crystal  symmetry  system  method  remark  result  measured
Cs2SnSe3  C2/m  substitutional strontium on the cesium site (Sr_{Cs}) (7-fold site), 8.33% Sr doping  r²SCAN  -  cell length a 14.77 Å; lattice parameter b 7.525 Å; length of lattice vector c 10.68 Å; average bond length at the dopant site (7 nearest neighbors) 3.424 Å; change in cell volume per atom -2.176 %  -
tetragonal WSi2  -  substitutional niobium on the tungsten site (Nb_{W}), 1 out of 9  GGA-PBEsol  -  substitution energy E_sub -0.46 eV  -
WSSe  -  atomically thin sheet  r²SCAN  doubtful  E_vac − E_CBM 3.28 eV  -
Re2Al  I4/mmm  -  GGA-PBEsol  -  cell length a 2.966 Å; length of lattice vector c 9.616 Å  a = 2.98, c = 9.58 Å (powder)
Ga2AlN3  P6_3mc  neutral missing nitrogen atom (v_{N}) (next to 4 Ga), cell size N_atoms = 48  HSEsol  doubtful  total spin moment m_s of the cell 0.500 Bohr magnetons; largest local magnetic moment (spin contribution) 0.026 Bohr magnetons  -
Pt4Pd4Te15S  P3m1  -  GGA-PBEsol  -  cell length a 8.024 Å; length of lattice vector c 10.21 Å  -
CdTeMoO6  P-421m  sheet, 2 layers  PBE+D3(BJ)  -  E_vac − E_CBM 4.90 eV  -
Ni4SiGe3  Pm  substitutional aluminum on the germanium site (Al_{Ge}) (site 3 of 3), 8.33% Al doping  r2SCAN+SOC  -  electronic density of states near the Fermi level (within about 0.4 eV) 0.296 states/eV per atom  -
Bi3SbS6  -  sheet  GGA-PBE  doubtful  IP 5.48 eV  -
Sc4AlInN6  C2/m  (010) surface plane, t_film = 4.7 Å  GGA-PBE  -  vacuum work function 3.22 eV  -
Mo4SSe7  P3m1  neutral Mo vacancy (site 2 of 4), 36-atom cell  r2SCAN+D3(BJ)  doubtful: the moment doesn't fit the electron count, so bands are partly filled on this k-mesh  calculated HOMO-LUMO energy gap ΔE_HL 0.000 eV  -
In2Ga2P2SbAs  Pm  -  PET-MAD-S 1.6+D3(BJ) (machine-learned potential)  -  ΔH_f -0.33 eV per atom  -